DFT results

Compound	Space group	System	Functional	Remark	Result	experiment
GaBP2	P3m1	-	MACE-MPA-0+D3(BJ) (machine-learned potential)	-	energy of formation -0.1 eV per atom	-
WIr2Al	P4/mmm	-	PET-MAD-S 1.6 (machine-learned potential)	without LO-TO splitting	top optical phonon 345 cm⁻¹	-
B2 RhY	Pm-3m	-	PBEsol	-	volume 19 Å³ per atom	volume = 19.77 Å³/atom (diffraction)
rock-salt BaSe	Fm-3m	-1.5% uniaxial strain along [110], other dimensions held	GW (G₀W₀@PBE)	-	calculated band gap 3.0 eV	unstrained BaSe (Fm-3m): band gap = 3.7 eV